Simulation summary

Ga2AlN2Sb [P3m1] was studied in LDA, where its DOS within ~0.2 eV of E_F equals 0.193 states/eV per atom.
Cu6STeCl2 [C2, No. 5] was studied in PET-OMat-S (machine-learned potential) (remark: without LO-TO splitting), where its maximum zone-center phonon frequency (no LO-TO splitting) equals 319 cm^-1.
Within PBE, face-centered cubic silver is found to have a DOS within ~0.4 eV of E_F of 0.270 states/eV per atom.
Within PBEsol, ZnMg2CdTe4 [P-42m, No. 111] (+2% uniaxial strain along [100]) is found to have a volume of 32.3 Å^3/atom.
Within AM05, Al3ScLa2O9 [Cmmm, No. 65] (remark: doubtful: it includes the strain energy of another functional's geometry) is found to have an enthalpy of formation of -3.31 eV per atom.
Experiment gives KO3I (P1) an optical gap of 4.02 eV (single crystal, 298 K, optical absorption edge). Within LDA, rhombohedral KO3I is found to have a computed E_g^dir of 2.074 eV.
An isolated sheet of tungsten ditelluride (-0.8% uniaxial strain in its plane, at right angles to a shortest lattice vector) was studied in Stillinger-Weber (force field), where its strain energy E_s equals 0.620 meV atom⁻¹ and its uniaxial stress as force per unit width (positive for tension) equals -0.675 N/m.
As measured, PbSe (Fm-3m) has a volume of 28.71 Å³/atom (diffraction). Within rev-vdW-DF2, PbSe [Cmcm] is found to have a volume of 28.7 Å^3/atom.
TaSbO5 [I4mm, No. 107] was studied in optB86b-vdW, where its computed band gap equals 1.80 eV.
Within PBEsol, Sn2Ge3Te5 [C2/m, No. 12] is found to have a volume of 27.8 Å^3/atom.
In the lab, unstrained AlBaBO3F2 (P63/m) shows a volume of 12.12 Å³/atom (diffraction). AlBaBO3F2 [P-62c, No. 190] (+1.5% uniaxial strain along [0001]) was studied in PBEsol, where its volume equals 12.1 Å^3/atom.
Within PBE+D3(BJ), VTi3S5Se3 [P3m1, No. 156] is found to have a volume of 18.9 Å^3/atom.
Within vdW-DF-cx, Sn3SiO8 [R-3] (+3% uniaxial strain along [11-20]) is found to have an electron effective mass of 0.12 m_e.
Al2LuYO6 [I-42m, No. 121] was studied in PBE, where its enthalpy of formation equals -3.24 eV per atom.
In2AsP [P-4m2, No. 115] (-1.2% biaxial strain in the (001) plane) was studied in r2SCAN, where its computed band gap equals 0.54 eV.
Te3MoO12 [R-3, No. 148] (+0.5% biaxial strain in the (0001) plane) was studied in optB88-vdW (remark: doubtful), where its reciprocal of the direction-averaged inverse hole effective mass equals 2.091 m_e.
In experiments on Ti (P63/mmc), a = 2.951, c = 4.679 Å and the density is 4.51 g/cm³ (hex). α-Ti [P63/mmc] was studied in PBE, where its a-axis length equals 2.934 angstrom, its cell parameter along the c axis equals 4.641 angstrom, its mass per unit volume equals 4.595 g/cm3 and its average nearest-neighbor distance equals 2.873 angstrom.
An isolated sheet of Ge4SSeTe2 (+3.2% biaxial strain in its plane) was studied in PBE, where its electron affinity equals 3.85 eV.
Within LDA, InSbSe2Te [R3m, No. 160] is found to have a modulus of rigidity (Hill average) of 15.82 GPa, a VRH Young's modulus of 41.89 GPa, an elastic constant C11 of 83.84 GPa, an elastic constant C12 of 36.89 GPa, an elastic constant C13 of 26.13 GPa and an elastic constant C33 of 40.65 GPa.
HfZrMo2O8 [P2/m] was studied in CHGNet 0.3.0+D3(BJ) (machine-learned potential) (remark: without LO-TO splitting), where its maximum zone-center phonon frequency (no LO-TO splitting) equals 625 cm^-1.
AlIn4P5 [R3m, No. 160] was studied in GFN1-xTB (tight binding), where its modulus of rigidity (Hill average) equals 26.45 GPa, its VRH Young's modulus equals 70.20 GPa, its elastic constant C11 equals 106.0 GPa, its elastic constant C12 equals 50.94 GPa, its elastic constant C13 equals 44.20 GPa and its elastic constant C33 equals 117.3 GPa.
Experiment gives unstrained SiC (8H1 (ccch stacking), P63mc) a = 3.079, c = 20.147 Å. Experiment gives unstrained SiC (mixed 4H and 6H, P63mc) a density of 3.21 g/cm³ (ceramic, sintered with 1.5 wt% C added, about 0.6 wt% O in powder). 8H-silicon carbide [P6_3mc, No. 186] (+3% biaxial strain in the (10-10) plane) was studied in PBEsol, where its cell parameter along the c axis equals 20.75 angstrom, its mass per unit volume equals 3.061 g/cm3, its average nearest-neighbor distance equals 1.896 angstrom, its smallest first-neighbour distance of silicon equals 1.896 angstrom, its longest Si–X distance (X = first-shell neighbor) equals 1.944 angstrom and its out-of-plane strain ε_⊥ for the (10-10) orientation equals -0.955 %.
GaScGeO [R-3m, No. 166] (on the lattice of ScAlGeO) was studied in PBEsol, where its DOS within ~0.2 eV of E_F equals 0.123 states/eV per atom.
Within PBEsol, Sn2AuPd3 [P-3m1, No. 164] (-1% uniaxial strain along [1-100]) is found to have a DOS within ~0.2 eV of E_F of 0.347 states/eV per atom, a strain energy E_s of 0.415 meV atom⁻¹ and a uniaxial stress (tension positive) of -0.860 GPa.